Simulation summary

Calculations on cubic BaSnO3 (Pm-3m) (at 10 GPa) with DFT (PBE) yield an incompressibility of 185 GPa. Measurements on BaSnO3 (Pm-3m) at ambient pressure find a bulk modulus of 145.8 GPa (polycrystal, 95% dense, ultrasonic pulse-echo).
Calculations on cubic titanium dihydride with DFT (PBE) yield a mean atomic volume of 7.2 Å³/atom. In the lab, TiH2 (Fm-3m) shows a volume of 7.42 Å³/atom (diffraction).
Calculations on L10 PdZn with DFT-LDA yield a mean atomic volume of 13.2 Å³/atom. When it is measured, the volume is 14.06 Å³/atom (diffraction).
Calculations on WMo (P4/nmm, tetragonal) with DFT (PBEsol) yield a density of states within about 0.2 eV of the Fermi energy of 0.539 states/eV per atom, an arithmetic mean of the Voigt and Reuss shear moduli of 140.4 GPa, a Young's modulus E in the Hill approximation of 364.9 GPa, a single-crystal elastic constant C11 of 519.8 GPa, a single-crystal elastic constant C12 of 196.7 GPa and a single-crystal elastic constant C13 of 194.8 GPa.